## Na₂Fe₃O₆ (C2/m, no. 12)
r2SCAN+U+rVV10 results
volume: 11.3 Å³/atom

## NaBaFeRhO6 (R3)
r2SCAN+U results
volume: 12.1 Å³/atom

## KNaMgTe₂ (Pbcm, no. 57)
DFT (PBE) results
volume: 35.3 Å³/atom

## CsCoI3 (P63/mmc)
DFT (PBE) results
volume: 40.0 Å³/atom

## Li₉Sn₂Si (P2/m, no. 10)
DFT (r2SCAN) results
volume: 16.8 Å³/atom

## cubic RbGeBr3 (Pm-3m)
r2SCAN+rVV10 results
volume: 32.4 Å³/atom
expt.: RbGeBr3 (Pna21): volume 34.80 Å³/atom (diffraction)

## Cs₂HgCl₄ (I4/mmm, no. 139)
DFT (r2SCAN) results
volume: 35.2 Å³/atom
expt.: Cs2HgCl4 (Pnma): volume 35.38 Å³/atom (diffraction)

## MnGe (P6/mmm, no. 191)
DFT (r2SCAN) results
volume: 16.7 Å³/atom

## CsBaBr₃ (Pnma, no. 62)
r2SCAN+rVV10 results
volume: 44.0 Å³/atom

## MgPtH₆ (R3̄, no. 148)
DFT (r2SCAN) results
volume: 8.6 Å³/atom

## Na2Te2 (P63/mmc)
r2SCAN+rVV10 results
volume: 31.3 Å³/atom

## trirutile Ta₂VO₆
r2SCAN+U results
volume: 11.6 Å³/atom
expt.: volume 11.05 Å³/atom (diffraction)

## LiBaTe₂ (P4/nmm, no. 129)
DFT (PBE) results
volume: 32.2 Å³/atom

## Ba₃Ga₂N₄ (Pnna, no. 52)
hybrid DFT (HSE06) results
volume: 18.1 Å³/atom
expt.: volume 18.23 Å³/atom (diffraction)

## KCoO₂ (I4̄2d, no. 122)
r2SCAN+U results
volume: 15.7 Å³/atom
expt.: KCoO2 (P4/nmm): volume 14.36 Å³/atom (diffraction)

## Cs₃Cr₂H₃F₆ (R3m, no. 160)
r2SCAN+rVV10 results
volume: 17.8 Å³/atom

## InOBr (Pmmn)
r2SCAN+rVV10 results
volume: 21.2 Å³/atom

## 2H-WSe2 (P63/mmc)
r2SCAN+D4 results
volume: 22.6 Å³/atom
expt.: volume 20.15 Å³/atom (diffraction)

## ScHfTi₂N₅ (Cm, no. 8)
DFT (PBEsol) results
volume: 11.3 Å³/atom

## PbHSBr (C2/m, no. 12)
r2SCAN+rVV10 results
volume: 23.4 Å³/atom

## monoclinic ErNbO₄
hybrid DFT (HSE06) results
volume: 12.0 Å³/atom

## CdP₄ (P2₁/c, no. 14)
r2SCAN+rVV10 results
volume: 20.4 Å³/atom
expt.: volume 20.67 Å³/atom (diffraction)

## CuMnWS₄ (P4̄2c, no. 112)
DFT (r2SCAN) results
volume: 24.1 Å³/atom

## Mn7Rh3 (Amm2)
DFT (r2SCAN) results
volume: 14.0 Å³/atom